crystal  space group  system  theory  remark  highest-frequency Γ mode without LO–TO splitting [cm⁻¹]  experiment
AlGa2As3  Imm2, no. 44  +1.6% uniaxial deformation along [010]  PBEsol  without LO-TO splitting  350  -
B3Al2As5  C2, no. 5  -  PBE  without LO-TO splitting  605  -
MgZn4S5  R3m  +1.5% biaxial strain in the (0001) plane  PBE  without LO-TO splitting  373  -
CrLiF4  I41/amd, no. 141  -  MACE-MPA-0 (machine-learned potential)  without LO-TO splitting  584  -
Mo3ZnLa2O10  I-4m2, no. 119  -  MACE-MPA-0 (machine-learned potential)  without LO-TO splitting  620  -
ThPt2Si2  I4/mmm  -2.4% biaxial strain in the (100) plane  r2SCAN  without LO-TO splitting  449  -
Al2GaAsSb2  Cm, no. 8  -  LDA  without LO-TO splitting  347  -
rutile titanium dioxide  -  (001) biaxial strain, ε∥ = -3%, ε⊥ = 0  Buckingham (force field)  without LO-TO splitting  988  unstrained TiO2 (rutile, P42/mnm): highest zone-centre phonon = 826 cm⁻¹ (B2g, highest Raman-active mode)
PbSi2N4  Imma, no. 74  -  MACE-MPA-0+D3(BJ) (machine-learned potential)  without LO-TO splitting  762  -
TiSnSi2O8  I-4m2, no. 119  -  rigid-ion Morse (force field)  without LO-TO splitting  1025  -
w-boron nitride  -  -2.4% uniaxial deformation along [1-100]  PBE  without LO-TO splitting  1127  unstrained BN (hexagonal, AA' stacking, P63/mmc): highest zone-centre phonon = 1367 cm⁻¹ (infrared spectroscopy)
NbTaTl2O6  P4/mmm, no. 123  -  PBEsol  without LO-TO splitting  722  -